Computed values

Q: What does r2SCAN give for HfGe2 (space group P6/mmm)?
A: The DOS near E_F (about ±0.2 eV) is 0.486 states/eV per atom, the Fermi velocity averaged over the Fermi surface is 7.686 10⁵ m/s and the structural energy difference relative to the Cmcm form is 588.6 meV per atom.

Q: What does revTPSS give for SiGe (space group I-4m2) (on the lattice of SiSn)?
A: The DOS near E_F (about ±0.2 eV) is 0.462 states/eV per atom and the Fermi velocity averaged over the Fermi surface is 11.48 10⁵ m/s.

Q: What does HSE06 give for tetragonal intermetallic MnCo4Pd4 (space group No. 139) (lattice fixed to that of MnCo4Ni4)?
A: The DOS near E_F (about ±0.2 eV) is 0.250 states/eV per atom, the spin polarization around the Fermi energy is -13.55 % and the maximum local spin moment is 4.161 μ_B.

Task: estimate the vdW-DF3-opt2 result for cubic iron monosilicide (space group No. 221) (+1% biaxial strain parallel to (111)) (remark: doubtful: the k-mesh, or the interpolation on it, may be too coarse).
Answer: DOS near E_F (about ±0.2 eV) 0.356 states/eV per atom and Fermi velocity averaged over the Fermi surface 1.659 10⁵ m/s

Task: estimate the r2SCAN result for rhombohedral Ti3NbC2N2 (space group No. 166) (lattice fixed to that of Zr3NbC2N2).
Answer: DOS near E_F (about ±0.2 eV) 0.480 states/eV per atom

Task: estimate the WC+SOC result for ZrHg2Sb (space group I-4m2).
Answer: DOS near E_F (about ±0.2 eV) 0.562 states/eV per atom and Fermi velocity averaged over the Fermi surface 4.048 10⁵ m/s

Task: estimate the HSE06 result for rhombohedral intermetallic Ru3Sn4 (space group No. 166).
Answer: DOS near E_F (about ±0.2 eV) 0.434 states/eV per atom

Task: estimate the HSE06 result for orthorhombic tantalum (space group No. 66).
Answer: DOS near E_F (about ±0.2 eV) 0.638 states/eV per atom

Q: What does PBEsol give for CaCu5-type YCo5 (+2% strain applied along the [11-20] axis)?
A: The DOS near E_F (about ±0.2 eV) is 1.579 states/eV per atom, the spin polarization around the Fermi energy is -76.84 %, the maximum local spin moment is 1.480 μ_B, the strain energy per atom is 2.260 meV per atom and the uniaxial stress (+ tensile, − compressive) is 2.826 GPa.
Measurements on unstrained YCo5 (P6/mmm) find an ordered moment of 1.72 μB (for Co, polarized neutron diffraction).

Q: What does LDA give for orthorhombic Ti2MoGe6 (titanium molybdenum germanide) (space group No. 21) (-1% biaxial strain parallel to (001))?
A: The DOS near E_F (about ±0.2 eV) is 0.315 states/eV per atom, the strain energy per atom is 3.248 meV per atom and the average in-plane stress (σ_xx + σ_yy)/2 (tensile > 0) is -3.595 GPa.

Q: What does TM give for tetragonal intermetallic VNi (space group No. 123) (-1% strain applied along the [001] axis)?
A: The DOS near E_F (about ±0.2 eV) is 0.947 states/eV per atom, the Fermi velocity averaged over the Fermi surface is 3.617 10⁵ m/s, the strain energy per atom is 1.257 meV per atom and the uniaxial stress (+ tensile, − compressive) is -2.913 GPa.

Q: What does LDA+SOC give for tetragonal intermetallic Hf2Rh3 (space group No. 139)?
A: The DOS near E_F (about ±0.2 eV) is 0.585 states/eV per atom.

Q: What does LDA give for 9R lithium (space group No. 166)?
A: The DOS near E_F (about ±0.2 eV) is 0.486 states/eV per atom, the Fermi velocity averaged over the Fermi surface is 7.613 10⁵ m/s, the Hill-averaged shear modulus G_H is 7.19 GPa, the E_Hill is 18.74 GPa, the total energy with respect to the body-centered cubic phase is -4.53 meV per atom and the ν_H is 0.304.
Measurements on Li (Im-3m) find a Young's modulus of 12 GPa. Measurements on Li (bcc, Im-3m) find a shear modulus of 4.3 GPa and a Poisson's ratio of 0.36 (polycrystal, derived from measured elastic moduli).

Task: estimate the HISS result for NbRu4Al3 (space group Cmmm) (+0.8% biaxial strain in the (100) plane).
Answer: DOS near E_F (about ±0.2 eV) 0.216 states/eV per atom

Q: What does AM05 give for hexagonal Ti2SnN (titanium tin nitride) (space group No. 194) (ε_biax = +2% in the (0001) plane, all other strains zero)?
A: The DOS near E_F (about ±0.2 eV) is 0.708 states/eV per atom.

Task: estimate the PBEsol result for rhombohedral intermetallic Nb3Ti2Mo2 (space group No. 166).
Answer: DOS near E_F (about ±0.2 eV) 1.154 states/eV per atom

Task: estimate the AM05+SOC result for cubic intermetallic MoRu (space group No. 221).
Answer: DOS near E_F (about ±0.2 eV) 2.217 states/eV per atom, maximum local spin moment 0.116 μ_B and maximum absolute local orbital moment 0.003 μ_B

Task: estimate the PBEsol result for orthorhombic intermetallic Sc2MnNi3 (space group No. 65) (+0.8% strain applied along the [001] axis).
Answer: DOS near E_F (about ±0.2 eV) 0.714 states/eV per atom, spin polarization around the Fermi energy -25.13 %, maximum local spin moment 3.323 μ_B, strain energy per atom 0.206 meV per atom and uniaxial stress (+ tensile, − compressive) 0.676 GPa

Task: estimate the r2SCAN result for tetragonal Co3Ge2 (cobalt germanide) (space group No. 123) (remark: doubtful).
Answer: DOS near E_F (about ±0.2 eV) 0.548 states/eV per atom and spin polarization around the Fermi energy -38.98 %

Q: What does r²SCAN+rVV10 give for Cu3Ge (space group P63/mmc)?
A: The DOS near E_F (about ±0.2 eV) is 0.251 states/eV per atom.

Task: estimate the v2-sregTM result for rhombohedral AuVS2 (gold vanadium sulfide) (space group No. 166) (under 15 GPa pressure).
Answer: DOS near E_F (about ±0.2 eV) 0.399 states/eV per atom and Fermi velocity averaged over the Fermi surface 3.976 10⁵ m/s

Q: What does HSE06 give for Ir3Fe3Cu2 (space group Cmmm) (-2.4% biaxial strain in the (001) plane)?
A: The DOS near E_F (about ±0.2 eV) is 0.363 states/eV per atom, the spin polarization around the Fermi energy is -23.43 % and the maximum local spin moment is 3.534 μ_B.

Task: estimate the r2SCAN result for orthorhombic V2NiAl2B2 (vanadium nickel aluminum boride) (space group No. 65).
Answer: DOS near E_F (about ±0.2 eV) 0.590 states/eV per atom

Task: estimate the r²SCAN+D3(BJ) result for tetragonal V5S2 (vanadium sulfide) (space group No. 139).
Answer: DOS near E_F (about ±0.2 eV) 0.731 states/eV per atom